| Crystal | Symmetry | Case | Theory | Remark | Result | measured |
|---|---|---|---|---|---|---|
| gallium-I | - | -3% biaxial strain in the (001) plane | PBEsol | - | lattice constant a 4.363 Å; lattice constant b 7.417 Å; lattice constant c 4.625 Å; density 6.188 g/cm³; mean distance to the nearest neighbour 2.453 Å; shortest distance from Ga to its first shell of neighbours 2.453 Å | Ga (Cmce): a = 4.521, b = 7.662, c = 4.527 Å (293 K, on the paper's own axes); unstrained Ga (face-centred orthorhombic, Cmce): density 5.91 g/cm³ (293 K) |
| rhombohedral ZrSi<sub>2</sub>N<sub>4</sub> | R3m, #160 | - | PBE | - | mean electron effective mass 0.85 m_e | - |
| tetragonal TiZr<sub>3</sub>Hf<sub>3</sub>N<sub>7</sub> | I4mm, #107 | -1.2% biaxial strain in the (100) plane | PET-MAD-S 1.6 (machine-learned potential) | - | volume 11.4 Å³/atom | - |
| Mg2Cd4Se3Te3 | P3m1 | - | PET-OMAD-S (machine-learned potential) | - | volume 30.6 Å³/atom | - |
| orthorhombic PtRu<sub>2</sub> | Immm, #71 | - | PET-OMat-S (machine-learned potential) | - | formation energy 0.02 eV/atom | - |
| RuCo2NiSi8 | R3m | - | PET-OMat-S (machine-learned potential) | - | shear modulus (Hill average) 46.64 GPa; Young's modulus (Hill average) 126.7 GPa; elastic constant C11 204.9 GPa; elastic constant C12 111.5 GPa; elastic constant C13 122.9 GPa; elastic constant C33 225.5 GPa | - |
| cubic FeTl<sub>2</sub>CsF<sub>6</sub> | Fm-3m, #225 | - | PBE+U | - | net magnetic moment 0.50 μB/atom | - |
| cubic Fe<sub>2</sub>CuS<sub>4</sub> | Fd-3m, #227 | at 1.5 GPa | AM05 | - | net magnetic moment 0.39 μB/atom | - |
| cesium silver antimony bromide double perovskite | Fm-3m, #225 | - | PBEsol | - | hole mass (harmonic mean over directions) 0.312 m_e | - |
| B2 CoGa | Pm-3m | +0.8% uniaxial strain along [111] | WC | - | density of states within about 0.2 eV of the Fermi level 0.634 states/eV per atom; mean Fermi velocity 2.498 10⁵ m/s | - |
| trigonal NiPdCo | P3m1, #156 | - | PBEsol | - | density of states within about 0.2 eV of the Fermi level 1.205 states/eV per atom; mean Fermi velocity 3.054 10⁵ m/s; spin polarisation near the Fermi level -71.45 %; largest spin moment on one atom 1.814 μB; Drude plasma energy (mean over directions) 6.386 eV; Drude plasma energy (in the basal plane) 6.763 eV | - |
| MnP-type iron arsenide | - | - | LAK | doubtful: the average over energy may be far from the value at the Fermi level itself, and can even change the other way | density of states within about 0.4 eV of the Fermi level 0.165 states/eV per atom | - |
| tetragonal Au<sub>2</sub>Na<sub>2</sub>SeTe | P4mm, #99 | - | PET-OMat-S (machine-learned potential) | - | volume 24.1 Å³/atom | - |
| germanium monosulfide (GeS) | - | 2D sheet | r2SCAN | - | calculated band gap 2.01 eV | - |
| hexagonal CdCaGeP<sub>2</sub> | P6<sub>3</sub>mc, #186 | - | SevenNet-l3i5 (machine-learned potential) | without LO-TO splitting | highest zone-center phonon frequency 266 cm-1 | - |
| HfSiC2 | P63mc | - | PET-OMat-S (machine-learned potential) | - | shear modulus (Hill average) 56.61 GPa; Young's modulus (Hill average) 151.9 GPa; elastic constant C11 265.2 GPa; elastic constant C12 104.6 GPa; elastic constant C13 90.17 GPa; elastic constant C33 344.8 GPa | - |
| monoclinic AgLiCSe<sub>3</sub> | Cc, #9 | at 3 GPa | PBE | - | calculated band gap 0.69 eV | - |
| wurtzite gallium phosphide | - | - | r2SCAN | - | energy relative to the zinc blende structure 9.62 meV/atom | - |
| tetragonal zirconium dioxide | - | - | PET-OMat-S (machine-learned potential) | - | volume 11.6 Å³/atom | volume 11.13 Å³/atom (diffraction) |
| cubic cesium fluorosilicate (Cs<sub>2</sub>SiF<sub>6</sub>) | Fm-3m, #225 | - | PBE+D3 | - | bulk modulus 21 GPa | - |
| tetragonal SnPbCs<sub>2</sub>I<sub>6</sub> | P4/m, #83 | - | PBEsol | - | volume 46.3 Å³/atom | - |
| hexagonal close-packed zirconium | - | +1% uniaxial strain along [11-20] | PBE | - | density of states within about 0.2 eV of the Fermi level 1.032 states/eV per atom; mean Fermi velocity 3.247 10⁵ m/s; energy relative to the unstrained cell 0.647 meV/atom; uniaxial stress, positive in tension 0.958 GPa | - |
| C15 Mo<sub>2</sub>Zr | Fd-3m, #227 | +1.6% biaxial strain in the (001) plane | r2SCAN | without LO-TO splitting | highest zone-center phonon frequency 313 cm-1 | - |
| cubic TiZrBa<sub>2</sub>O<sub>6</sub> | Fm-3m, #225 | at 5 GPa | GW (G0W0 from PBE) | - | calculated smallest direct gap 3.826 eV | - |
| tetragonal rutile tin dioxide | - | - | PBE | without LO-TO splitting | highest zone-center phonon frequency 706 cm-1 | highest zone-centre phonon 779.2 cm⁻¹ (rutile, powder, Raman) |
| orthorhombic SiGe | Amm2, #38 | - | r2SCAN | without LO-TO splitting | highest zone-center phonon frequency 475 cm-1 | Si0.5Ge0.5 (diamond-type random alloy, Fd-3m): highest zone-centre phonon 490 cm⁻¹ (film, 300 K, Raman scattering) |
| tetragonal Au<sub>2</sub>MnLa | P4/mmm, #123 | - | PBEsol | - | density of states within about 0.2 eV of the Fermi level 0.654 states/eV per atom; mean Fermi velocity 4.402 10⁵ m/s; spin polarisation near the Fermi level -23.49 %; largest spin moment on one atom 3.881 μB | - |
| VMoO5 | P4/n | - | LDA | - | density of states within about 0.4 eV of the Fermi level 0.334 states/eV per atom; largest spin moment on one atom 0.003 μB | ordered moment 0.41 μB (for V, 2 K, neutron powder diffraction) |
| orthorhombic FeNi | Fmmm, #69 | -1% uniaxial strain along [100] | PBEsol | - | lattice constant a 4.869 Å; lattice constant b 7.086 Å; lattice constant c 9.983 Å; density 8.835 g/cm³; mean distance to the nearest neighbour 2.435 Å; shortest distance from Fe to its first shell of neighbours 2.434 Å | unstrained FeNi (tetrataenite, P4/mmm): density 8.28 g/cm³ |
| orthorhombic potassium stannate (K<sub>2</sub>SnO<sub>3</sub>) | Pnma, #62 | +3% biaxial strain in the (100) plane | PBEsol | - | lattice constant a 5.704 Å; lattice constant b 10.65 Å; lattice constant c 7.184 Å; density 3.729 g/cm³; mean distance to the nearest neighbour 2.247 Å; shortest distance from K to its first shell of neighbours 2.716 Å | K2SnO3 (Pnma): a = 5.74, b = 10.34, c = 7.14 Å (diffraction, on the paper's own axes); unstrained K2SnO3 (Pnma): density 3.83 g/cm³ (X-ray density, X-ray diffraction) |
| trigonal ZnCdSSe | P3m1, #156 | -2.4% uniaxial strain along [0001], other dimensions held | LDA | - | calculated smallest direct gap 0.618 eV | Cd0.5Zn0.5S0.5Se0.5 (wurtzite, P63mc): band gap 2.45 eV (film, 300 K, optical transmission) |
| HgF2 | Fm-3m | - | LDA | without LO-TO splitting | highest zone-center phonon frequency 249 cm-1 | - |